Calculated properties

Crystal, Symmetry, Case, measured, Functional, Remark, Result
orthorhombic ZrTaIr2Si2, Pmn2_1, -, -, DFT-PBEsol, -, unit cell dimension a 3.854 Å; b 6.439 Å; c lattice constant 7.324 Å
monoclinic Sn2GeSiO8, C2, -, -, DFT-PBEsol, -, cell volume per atom 15.8 Å3/atom
(11-20)-oriented rhombohedral AlGaO3 surface, R3c, 4.9 Å thick, -, DFT-PBE, -, ionization energy 6.79 eV
cubic LaB6, Pm-3m, "neutral B monovacancy, boron-rich, 28 atoms/cell", -, DFT-PBEsol, -, defect formation energy 3.51 eV
tetragonal Hf3ZrO8, P-4m2, "neutral Zr self-interstitial, supercell size: 48 atoms, reference: pure elements", -, DFT-PBEsol, -, defect formation energy 3.03 eV
monoclinic HfTi3O8, P2, "Sn incorporated on the Ti sublattice (site 2 of 3), substituted fraction x = 1/6", -, DFT (r2SCAN), -, "unit cell dimension a 4.673 Å; b 5.579 Å; c lattice constant 5.018 Å; ⟨d_NN⟩ (dopant site, 6-fold coordination) 2.069 Å; relative change in mean atomic volume 1.671 %"
anti-rutile Ti2N, -, -, formation enthalpy = -397.4 kJ/mol (handbook value quoted as experimental), DFT-PBE, -, enthalpy of formation -1.32 eV per atom
rhombohedral La2FeAlO6, R-3, "neutral Fe on the La site, 40-atom simulation cell", -, DFT-PBEsol, "not the ground state; doubtful: the moment doesn't fit the electron count, so bands are partly filled on this k-mesh", M_tot per cell 15.23 Bohr magnetons; largest single-site spin moment (m_max) 3.874 Bohr magnetons
Heusler TiRu2Al, -, "Li incorporated on the Ru sublattice, substituted fraction x = 1/16", -, rev-vdW-DF2, doubtful: it includes the strain energy of another functional's geometry, substitutional energy 0.98 eV
trigonal SrGaAl2As, P3m1, -, -, DFT-PBEsol, -, density of states within about 0.2 eV of the Fermi energy 0.270 states/eV per atom
α-GaF3, -, "neutral Ga monovacancy, 32-atom simulation cell", -, DFT-PBE, -, M_tot per cell 3 Bohr magnetons; largest single-site spin moment (m_max) 0.439 Bohr magnetons
monoclinic GeSi2N4, Pm, "O incorporated on the N sublattice (site 5 of 8), substituted fraction x = 1/16", -, DFT-PBE, -, "unit cell dimension a 7.820 Å; b 2.982 Å; c lattice constant 7.876 Å; ⟨d_NN⟩ (dopant site, 3-fold coordination) 1.886 Å; relative change in mean atomic volume 1.315 %"
(001)-oriented face-centered cubic Cd surface, -, 11.3 Å thick, Cd (phase not stated): mean surface energy = 0.675 J/m² (563 to 573 K), SevenNet-0 (machine-learned potential), -, surface energy σ 0.38 J/m^2
trigonal CaGaAl2As, P3m1, -, -, DFT-PBE, -, density of states within about 0.2 eV of the Fermi energy 0.225 states/eV per atom
Pb2ZrTiO6, P4mm, "Sb substituting for Ti, 1 in 4", -, DFT (r2SCAN), -, M_tot per cell 1 Bohr magnetons; largest single-site spin moment (m_max) 0.260 Bohr magnetons
rhombohedral VS2, R-3m, "2D form, 2 layers thick", -, DFT (LDA), -, vacuum work function 5.76 eV